First-principles data

Q: What does PW91 give for a sheet of C (-1% uniaxial strain in its plane, at right angles to a shortest lattice vector) (remark: doubtful: the k-mesh, or the interpolation on it, may be too coarse; without LO-TO splitting)?
A: The highest phonon wavenumber at q = 0 (without LO–TO splitting) is 1632 cm-1.

Task: estimate the DFT-PBE result for a two-dimensional (2D) nanosheet of Sc₂Se₂Te (remark: without LO-TO splitting).
Answer: highest phonon wavenumber at q = 0 (without LO–TO splitting) 273 cm-1

Q: What does DFT-PBE give for CuAg2TeS3I (Cm) (remark: without LO-TO splitting)?
A: The highest phonon wavenumber at q = 0 (without LO–TO splitting) is 314 cm-1.

Q: What does PET-OMat-S+D3(BJ) (machine-learned potential) give for Cs2BiVO4 (C2) (remark: without LO-TO splitting)?
A: The highest phonon wavenumber at q = 0 (without LO–TO splitting) is 585 cm-1.

Q: What does PET-OMat-S (machine-learned potential) give for Ba₂Zr₂Hf₃O₁₂ (R-3, #148) (remark: without LO-TO splitting)?
A: The highest phonon wavenumber at q = 0 (without LO–TO splitting) is 700 cm-1.

Task: estimate the PET-OMat-S (machine-learned potential) result for CaMgTa₂N₄ (I-4m2, #119) (remark: without LO-TO splitting).
Answer: highest phonon wavenumber at q = 0 (without LO–TO splitting) 677 cm-1

Q: What does PET-OMAD-S (machine-learned potential) give for Ca₆PBiCl₆ (P4/mmm, #123) (remark: without LO-TO splitting)?
A: The highest phonon wavenumber at q = 0 (without LO–TO splitting) is 323 cm-1.

Q: What does DFT-PBE give for nickeline (nickel arsenide) (P6₃/mmc, #194) (remark: without LO-TO splitting)?
A: The highest phonon wavenumber at q = 0 (without LO–TO splitting) is 289 cm-1.

Q: What does DFT-PBEsol give for wurtzite lithium fluoride ((11-20) plane strained biaxially by -2%) (remark: without LO-TO splitting)?
A: The highest phonon wavenumber at q = 0 (without LO–TO splitting) is 527 cm-1.
Experimentally, unstrained LiF (Fm-3m) has a highest zone-centre phonon of 305.2 cm⁻¹.

Q: What does MACE-MPA-0 (machine-learned potential) give for Ge3Si3N8 (C2) (remark: without LO-TO splitting)?
A: The highest phonon wavenumber at q = 0 (without LO–TO splitting) is 890 cm-1.

Q: What does SevenNet-0 (machine-learned potential) give for LaYFe₂O₆ (P4/mmm, #123) (remark: without LO-TO splitting)?
A: The highest phonon wavenumber at q = 0 (without LO–TO splitting) is 708 cm-1.

Task: estimate the MACE-MPA-0+D3(BJ) (machine-learned potential) result for CdSn₃O₄ (P4mm, #99) (remark: without LO-TO splitting).
Answer: highest phonon wavenumber at q = 0 (without LO–TO splitting) 484 cm-1